{"formula": "TaNbP4", "sg": "Cm, no. 8", "case": "neutral Nb monovacancy, simulation box of 36 atoms", "xc": "AM05", "calculated HOMO-LUMO gap [eV]": 0.000}
{"formula": "TiMo3N2", "sg": "Imm2, no. 44", "case": "(010) facet, film thickness 4.2 Å", "xc": "DFT-r2SCAN", "electronic density of states near the Fermi level (within about 0.2 eV) [states/eV per atom]": 0.634}
{"formula": "InGaPAs", "sg": "P3m1", "case": "(11-20) surface, 4.1 Å film", "xc": "DFT-PBE", "ionization energy [eV]": 5.56}
{"formula": "Mo2S3Se", "sg": "P21/m", "xc": "HSE06@PBE", "calculated largest gap near EF [eV]": 1.278, "calculated HOMO-LUMO gap [eV]": 1.278, "measured": "Mo2S3Se (alloy, P63/mmc): optical gap 1.79 eV (1 layer, photoluminescence)"}
{"formula": "rutile HfO2", "case": "(001) facet, film thickness 8.1 Å", "xc": "revPBE", "ionization energy [eV]": 4.93}
{"formula": "WSeS", "case": "free-standing 2D crystal", "xc": "DFT-PBE", "remark": "doubtful: it includes the strain energy of another functional's geometry", "mixing energy relative to isostructural WSe2 and WS2 sheets [meV atom⁻¹]": -1.422}
{"formula": "NbMoSe4", "sg": "Cm, no. 8", "case": "free-standing 2D crystal, thickness 1 layer", "xc": "r2SCAN+D3(BJ)", "electronic density of states near the Fermi level (within about 0.2 eV) [states/eV per atom]": 0.544}
{"formula": "Ga2PSb", "sg": "Pmc2_1, no. 26", "xc": "DFT-r2SCAN", "Voigt–Reuss–Hill shear modulus [GPa]": 43.48, "aggregate Young's modulus Y (VRH) [GPa]": 107.3, "ν_VRH": 0.234, "empirical-model Hv [GPa]": 6.565, "vL (polycrystal) [km/s]": 5.001, "speed of sound (shear waves, polycrystal) [km/s]": 2.947}